{"formula": "K2 O4 S1", "sg": "Pnma, #62", "xc": "HSE06+D3", "cell volume per atom [A^3/atom]": 14.9, "observed": "volume = 15.17 Å³/atom (50 K, diffraction)"}
{"formula": "gamma-CuBr", "sg": "F-43m", "xc": "r2SCAN, at 300 K with vibrations", "cell volume per atom [A^3/atom]": 22.9, "observed": "volume = 23.03 Å³/atom (diffraction)"}
{"formula": "Mo3Sb7", "sg": "Im-3m", "xc": "B3LYP", "cell volume per atom [A^3/atom]": 23.0}
{"formula": "cubic Laves phase LaPt2", "xc": "AM05", "cell volume per atom [A^3/atom]": 19.3, "observed": "volume = 19.58 Å³/atom (diffraction)"}
{"formula": "H1 Li1 O1", "sg": "P4/nmm, #129", "xc": "PET-OMat (a learned potential that was trained on PBE), at its own relaxed structure and not DFT's", "cell volume per atom [A^3/atom]": 9.5, "observed": "volume = 9.08 Å³/atom (diffraction)"}
{"formula": "B2 ScAu", "xc": "HSE06+D3", "cell volume per atom [A^3/atom]": 18.5, "observed": "volume = 19.14 Å³/atom (diffraction)"}
{"formula": "α-MnS", "sg": "Fm-3m", "xc": "DFT-LDA", "cell volume per atom [A^3/atom]": 13.8, "observed": "volume = 17.82 Å³/atom (diffraction)"}
{"formula": "B4 Be4 Na2 O11", "sg": "P1, #1", "xc": "MS2", "cell volume per atom [A^3/atom]": 9.5}
{"formula": "Na2 O2", "sg": "P-62m, #189", "xc": "PET-OMat (a learned potential that was trained on PBE), at its own relaxed structure and not DFT's", "cell volume per atom [A^3/atom]": 12.8, "observed": "volume = 12.40 Å³/atom (diffraction)"}
{"formula": "C40 TaSi2", "sg": "P6422", "xc": "PET-OMATPES (a learned potential that was trained on r2SCAN), at its own relaxed structure and not DFT's", "cell volume per atom [A^3/atom]": 14.4, "observed": "volume = 14.47 Å³/atom (diffraction)"}
{"formula": "Cl3 Ta1", "sg": "C2/m, #12", "xc": "HSEsol", "cell volume per atom [A^3/atom]": 24.7, "observed": "Cl3 Ta1 (Fd-3m): volume = 41.17 Å³/atom (diffraction)"}
{"formula": "CeNiC2", "sg": "Amm2", "xc": "vdW-DF2", "cell volume per atom [A^3/atom]": 14.5}
{"formula": "B1 YN", "xc": "vdW-DF3-opt2", "cell volume per atom [A^3/atom]": 14.5, "observed": "volume = 14.50 Å³/atom (diffraction)"}
{"formula": "Ge3 Na1 P3", "sg": "Pmc21, #26", "xc": "vdW-DF3-opt2", "cell volume per atom [A^3/atom]": 22.4, "observed": "volume = 22.51 Å³/atom (93 K, diffraction)"}
{"formula": "Pd2 Si1", "sg": "P-62m, #189", "xc": "MS2", "cell volume per atom [A^3/atom]": 13.9, "observed": "volume = 13.94 Å³/atom (diffraction)"}
{"formula": "calcite-type NiCO3", "xc": "DFT (PBE)", "cell volume per atom [A^3/atom]": 9.2, "observed": "volume = 9.05 Å³/atom (diffraction)"}
{"formula": "H3 Na1 O6 Se2", "sg": "P21/c, #14", "xc": "DFT-LDA", "cell volume per atom [A^3/atom]": 10.6}
{"formula": "bcc Nb", "xc": "PBE0", "cell volume per atom [A^3/atom]": 18.0, "observed": "volume = 18.07 Å³/atom (diffraction)"}
{"formula": "Li2O", "sg": "Fm-3m", "xc": "BLYP", "cell volume per atom [A^3/atom]": 8.3, "observed": "volume = 8.22 Å³/atom (diffraction)"}
{"formula": "Ba3 Mg1 O9 Ta2", "sg": "P-3m1, #164", "xc": "DFT (r2SCAN)", "cell volume per atom [A^3/atom]": 13.7, "observed": "volume = 13.65 Å³/atom (diffraction)"}
{"formula": "Ba3 O9 Sb2 Zn1", "sg": "P63/mmc, #194", "xc": "hybrid DFT (HSE06)", "cell volume per atom [A^3/atom]": 14.4, "observed": "volume = 14.29 Å³/atom (diffraction)"}
{"formula": "CoB", "sg": "Pnma", "xc": "PET-OMATPES (a learned potential that was trained on r2SCAN), at its own relaxed structure and not DFT's", "cell volume per atom [A^3/atom]": 7.6, "observed": "volume = 7.86 Å³/atom (diffraction)"}
{"formula": "Na3Li(SO4)2·6H2O", "sg": "R3c, #161", "xc": "r2SCAN0", "cell volume per atom [A^3/atom]": 9.4}
{"formula": "S1 Tl2", "sg": "R3, #146", "xc": "vdW-DF3-opt2", "cell volume per atom [A^3/atom]": 29.5, "observed": "volume = 28.71 Å³/atom (diffraction)"}